DFT results

K2TeOF4 (space group Cmcm), under 4.5 GPa pressure by HSE06@PBE => calculated lowest direct bandgap 6.497 eV
Pb3HfSn2O9 (space group Cmmm) by PBE0 => calculated lowest direct bandgap 4.542 eV
HfZr3O8 (space group P-4m2) by GW (G₀W₀@PBE) => calculated lowest direct bandgap 5.695 eV
ideal β-cristobalite SiO2 by revPBE => calculated lowest direct bandgap 5.606 eV; vs experiment: SiO2 (P42/mnm): optical gap = 8.75 eV (single crystal, 290 K, optical absorption threshold)